Simulation summary

Na2KVF6 (space group Fm-3m, #225); GGA-PBE; magnetic moment per atom: 0.2 μB/atom
FeCoNi (space group P2/m); DFT-LDA; magnetic moment per atom: 1.6 μB/atom; vs expt.: Fe0.3333Co0.3333Ni0.3333 (alloy, Fm-3m): saturation moment per atom 1.7 μB (5 K, SQUID magnetometry)
RbFeTa2O7 (space group Pmc21); r²SCAN; magnetic moment per atom: 0.0 μB/atom
BiVS4 (space group P2/m, #10), +0.75% axial strain in the [010] direction; DFT-LDA; magnetic moment per atom: 0.0 μB/atom
Mn2BiBr (space group P3m1, #156); HSEsol; magnetic moment per atom: 0.0 μB/atom
MoFe (space group Cmme, #67), +1% axial strain in the [100] direction; GGA-PBE; magnetic moment per atom: 1.0 μB/atom
FeCoNi2 (space group Pmmm), on the lattice of FeCoPt2; GGA-PBEsol; magnetic moment per atom: 1.5 μB/atom
LiV2O5 (space group Pmmn, #59); HSEsol; magnetic moment per atom: 0.1 μB/atom
WMo2ReS8 (space group P3m1), +3.6% biaxial strain in the (0001) plane; PBE+D3(BJ); magnetic moment per atom: 0.0 μB/atom
Mn2IrCoGe2 (space group P-6m2, #187); DFT-LDA; magnetic moment per atom: 0.9 μB/atom
Co2ZrWO8 (space group Amm2); r2SCAN+rVV10 (remark: not the ground state); magnetic moment per atom: 0.7 μB/atom
Mn2Co2N (space group P4/mmm, #123), -1% equibiaxial strain in (110); r²SCAN; magnetic moment per atom: 1.9 μB/atom
BiFeO3 (space group R3c, #161), (10-10) biaxial strain, ε∥ = +2%, ε⊥ = 0; DFT-LDA; magnetic moment per atom: 0.6 μB/atom; vs expt.: BiFeO3 (perovskite): saturation moment per atom 0.01 μB (in a saturating field, 5 K, weak ferromagnetism of canted antiferromagnet, epitaxial film, SQUID magnetometry)
NiBr2, two-dimensional crystal, in-plane uniaxial ε = -1%, ⊥ shortest lattice translation; GGA-PBE; magnetic moment per atom: 0.7 μB/atom
CrVS4 (space group P2/m), +2% biaxial strain in the (001) plane, other dimensions held; PBE+D3(BJ); magnetic moment per atom: 0.3 μB/atom
CsLiCuF4 (space group P4/mmm); r²SCAN; magnetic moment per atom: 0.1 μB/atom
Ca2FeCoO6 (space group Fm-3m); GGA-PBEsol; magnetic moment per atom: 0.5 μB/atom
Li2IrFeO4 (space group R-3m, #166), pressure: 3 GPa; GGA-PBE (remark: doubtful: the run may have ended in a false, metastable or unconverged electronic or spin state); magnetic moment per atom: 0.3 μB/atom
Fe2CoPtB4 (space group Pm, #6), cell parameters taken from Fe2CoNiB4; GGA-PBEsol; magnetic moment per atom: 0.1 μB/atom
MoFe2B4 (space group Immm, #71), -0.75% axial strain in the [001] direction; LDA (VWN); magnetic moment per atom: 0.2 μB/atom
Sr2LaRuO6 (space group R-3, #148); r²SCAN; magnetic moment per atom: 0.3 μB/atom
CdZnMn4O8 (space group F222), +3% biaxial strain in the (001) plane; RPBE; magnetic moment per atom: 0.0 μB/atom
Fe2CoNi (space group P4/mmm, #123); r2SCAN+rVV10; magnetic moment per atom: 2.0 μB/atom
Pt3Ni (space group Pm-3m, #221), cell parameters taken from Fe3Ni; GGA-PBE; magnetic moment per atom: 0.1 μB/atom